Computed values

When Re₂BeB (Amm2) is calculated with r²SCAN, the volume is 10.3 Å³/atom.
We ran r²SCAN on α-praseodymium metaborate and found that its volume is 10.3 Å³/atom. As measured, it has a volume of 10.23 Å³/atom (diffraction).
When LiCeBr₅ (I-4) is calculated with r2SCAN+rVV10, the volume is 31.8 Å³/atom.
We ran r²SCAN on Mg₂TcRuB₂ (F222) and found that its volume is 13.3 Å³/atom.
We ran r²SCAN on La₂SiH₂ (P-3m1) and found that its volume is 22.2 Å³/atom.
We ran HSE06+D3 on PdBr2F (Immm) and found that its volume is 21.2 Å³/atom.
We ran r²SCAN on AgTcO3 (Pm-3m) and found that its volume is 11.5 Å³/atom.
When BeP₂O₆ (beryllium metaphosphate) (Cc) is calculated with r2SCAN+rVV10, the volume is 14.7 Å³/atom. Experiment gives BeP2O6 (P21/c) a volume of 11.51 Å³/atom (diffraction).